DFT results

With PBE, we obtain for rhombohedral SrMgSeTe (R3m) (on the lattice of BaMgSeTe) (remark: without LO-TO splitting) an ω$_{max}$(Γ) of 206 cm-1.

Calculations on cubic HfO2 (Fm-3m) with r2SCAN (remark: without LO-TO splitting) yield an ω$_{max}$(Γ) of 593 cm-1. Experimentally, HfO2 (P21/c) has a highest zone-centre phonon of 773 cm⁻¹ (Raman scattering).